1. HfWCN (space group No. 160), at p = 5 GPa: PBE cell volume per atom 11 Å3/atom
2. Zn₄SSe₂Te (space group No. 38): PET-OMAD-S (machine-learned potential) K0 60 GPa
3. MoSTe (space group R3m), +2% uniaxial strain along [1-100]: r2SCAN+D3(BJ) mean transverse strain ε_trans -0.457 %
4. Zn₂HfSnO₆ (zinc hafnium tin oxide) (space group No. 146), +1.6% (11-20) biaxial strain: PBE average electron effective mass 0.28 m_0
5. β-TiBr3 (space group P63/mcm), +2.4% biaxial strain in the (0001) plane: LDA maximum atom-resolved spin moment 0.138 μB, energy relative to the unstrained structure 4.554 meV/atom, mean in-plane stress σ∥ (positive = tensile) 1.102 GPa
6. LaBiFe₂O₆ (lanthanum bismuth iron oxide) (space group No. 146): mBJ calculated Eg^dir 2.336 eV [experiment: LaBiFe2O6 (orthorhombic perovskite, Pnma): band gap = 2.17 eV (ceramic, UV-Vis-NIR diffuse reflectance)]
7. cubic sodium thiophosphate: optB88-vdW calculated Eg^dir 2.077 eV [experiment: Na3PS4 (P-421c): band gap = 4.05 eV (powder, UV-vis diffuse reflectance)]
8. SrGa₂H₂ (strontium gallium hydride) (space group No. 164): LAK DOS within ~0.2 eV of EF 0.035 states/eV per atom